tetragonal AlZnY2 (space group P4/mmm, tetragonal) was studied in DFT-PBEsol (remark: without LO-TO splitting), where its highest optical phonon frequency at Γ equals 238 cm-1.
Experimentally, undoped Gd2Sn2O7 (Fd-3m) has a band gap of 4.9 eV (experimental value quoted from Pei et al.). Ge substituting for Sn (Ge_Sn) in pyrochlore gadolinium stannate (1 out of 8) was studied in hybrid DFT (HSE06), where its computed largest energy gap near the Fermi level equals 4.498 eV, its computed energy of the lowest unoccupied state relative to the highest occupied state equals 4.498 eV, its net spin magnetic moment per cell equals 56 μB and its largest local spin magnetic moment μ_spin equals 6.928 μB.
Within mBEEF, neutral C in an interstitial position (C_i) in cubic AgAuSb (space group F-43m, cubic) (24-atom supercell) is found to have a density of states N(E) averaged over approximately EF ± 0.4 eV of 0.359 states/eV per atom.
Within DFT (r2SCAN), Ag substituting for Ir (Ag_Ir) (site 2 of 3) in orthorhombic PtIr5W2 (space group Amm2, orthorhombic) (1 out of 20) is found to have a substitution energy of 1.98 eV.
monoclinic indium tantalate(001) (space group C2/m, monoclinic) (6.6 Å thin film) was studied in DFT-PBEsol, where its surface energy γ equals 1.15 J/m².
Mo substituting for Cr (3-fold site) in Cr23C6 (space group Fm-3m) (1 in 23) was studied in optB88-vdW, where its density of states N(E) averaged over approximately EF ± 0.4 eV equals 0.833 states/eV per atom.
Within DFT (r2SCAN), a neutral Au vacancy (site 5 of 7) in MnAu14Ge (space group Amm2) (32-atom cell) (remark: doubtful) is found to have a net spin magnetic moment per cell of 8.69 μB.
orthorhombic Ni5Pt6Co(010) (space group Cmmm, orthorhombic) (5.7 Å thin film) was studied in DFT (r2SCAN), where its vacuum work function equals 5.23 eV.